Simulation summary

Within GGA-PBEsol, MnTe [P63/mmc] (remark: doubtful) is found to have a D(E) averaged from about 0.2 eV below to about 0.2 eV above EF of 0.346 states/eV per atom.
TaAl2 [P6_222, no. 180] was studied in r²SCAN, where its D(E) averaged from about 0.2 eV below to about 0.2 eV above EF equals 0.598 states/eV per atom.
Within GLLB-SC, silica [P1, no. 1] (-2.4% biaxial strain in the (001) plane) is found to have a theoretical VBM–CBM gap of 10.32 eV. Measurements on unstrained SiO2 (amorphous, fused silica) find a band gap of 9.0 eV (298 K).
cobalt(II) selenide [P6_3/mmc, no. 194] (at 6 GPa) was studied in GGA-PBEsol, where its D(E) averaged from about 0.2 eV below to about 0.2 eV above EF equals 0.873 states/eV per atom and its Fermi velocity averaged over the Fermi surface equals 3.648 10⁵ m/s.
In2GaAs3 [Imm2, no. 44] (+2% biaxial strain in the (001) plane) was studied in mBJ, where its theoretical VBM–CBM gap equals 0.33 eV.
Within HSE03, a nanosheet of gold(I) sulfate is found to have a theoretical minimum vertical band gap of 3.286 eV.
MgZnSi2O6 [C2/c] (+1.5% shear strain between [100] and [010]) was studied in r²SCAN (remark: doubtful), where its hole effective mass mh* harmonically averaged over directions equals 4.775 m_e.
Within vdW-DF-cx, TaVN2 [P-6, no. 174] is found to have a D(E) averaged from about 0.4 eV below to about 0.4 eV above EF of 0.237 states/eV per atom.
AuC6 [P6/mmm] (at 6 GPa) was studied in r2SCAN+SOC, where its average volume per atom equals 11.1 Å3/atom.
Within GGA-PBEsol, B2NP [P3m1, no. 156] (+1% uniaxial strain along [1-100]) is found to have a mean transverse normal strain of -0.137 %.
Within revPBE, a nanosheet of GeBiSbTe4 (+0.5% biaxial strain in its plane) is found to have an E_strain of 0.275 meV/atom, a mean normal membrane stress (tension positive) of 0.484 N/m and a hole effective mass mh* harmonically averaged over directions of 0.357 m_e.
Within GGA-PBE, Ba3ZrSn2O9 [P-3m1, no. 164] is found to have a second-order elastic constant C33 of 256.3 GPa and a second-order elastic constant C44 of 89.07 GPa.
ZrS2 [P21/c] was studied in r²SCAN, where its minimum pair distance r_min around Zr sites equals 2.501 Å.
cubic perovskite CsCaBr3 [Pm-3m] (at 1.5 GPa) was studied in r²SCAN, where its lattice parameter along the a axis equals 5.603 Å, its density equals 3.896 g/cc, its mean nearest-neighbor separation equals 3.034 Å, its distance from bromine to the closest atom in its first coordination shell equals 2.802 Å, its longest Br–neighbour distance in the first coordination sphere equals 2.802 Å and its ΔV/V equals -5.635 %. In experiments on CsCaBr3 (Pm-3m), the density is 3.72 g/cm³ (Eu2+-doped). In experiments on CsCaBr3 (Pm-3m) at ambient pressure, a = 5.69 Å.
Mo3Ir3Ge2Si [P-6] was studied in PET-OMat-S (machine-learned potential), where its shear modulus (VRH average) equals 87.16 GPa, its Hill-averaged Young's modulus equals 232.3 GPa, its second-order elastic constant C11 equals 351.7 GPa, its second-order elastic constant C12 equals 182.2 GPa, its second-order elastic constant C13 equals 173.9 GPa and its second-order elastic constant C33 equals 323.8 GPa.
Within GGA-PBE, CaSc2Si2O8 [P-3c1] is found to have a theoretical VBM–CBM gap of 4.80 eV.
FePtNi2 [Pmm2, no. 25] (+1.5% uniaxial strain along [100]) was studied in LAK, where its D(E) averaged from about 0.4 eV below to about 0.4 eV above EF equals 0.528 states/eV per atom, its spin polarization P close to the Fermi level equals -52.92 % and its largest local magnetic moment (spin contribution) equals 3.435 μB.
Within LDA, Ag2Ga2Se3Te [P3m1, no. 156] (remark: doubtful) is found to have a D(E) averaged from about 0.2 eV below to about 0.2 eV above EF of 0.229 states/eV per atom.
HfNbO4 [Pmmn, no. 59] was studied in LDA, where its theoretical VBM–CBM gap equals 0.00 eV.
Within SevenNet-l3i5 (machine-learned potential), PdPt5 [P-6m2, no. 187] is found to have a min. optical phonon freq. at Γ (imag. as negative) of 33.04 cm-1.
ordered InAs0.5Sb0.5 [P-4m2, no. 115] was studied in GGA-PBE, where its second-order elastic constant C44 equals 27.04 GPa, its Voigt-Reuss-Hill Poisson ratio ν_VRH equals 0.286, its empirical-model Hv equals 3.144 GPa, its longitudinal sound speed in the polycrystalline material equals 3.616 km/s, its transverse wave speed cT in a polycrystalline solid equals 1.980 km/s and its elastic-constant Debye temperature TD equals 204.2 K.
KMgScN2 [P-4m2, no. 115] (+2.4% uniaxial strain along [001]) was studied in AM05, where its min. optical phonon freq. at Γ (imag. as negative) equals 52.32 cm-1.
BaSrPd4As4 [C2/m, no. 12] was studied in PET-OMAD-S (machine-learned potential), where its formation energy equals -0.77 eV per atom.
Within WC, MnPtO3 [R3c] is found to have a largest local magnetic moment (spin contribution) of 3.442 μB.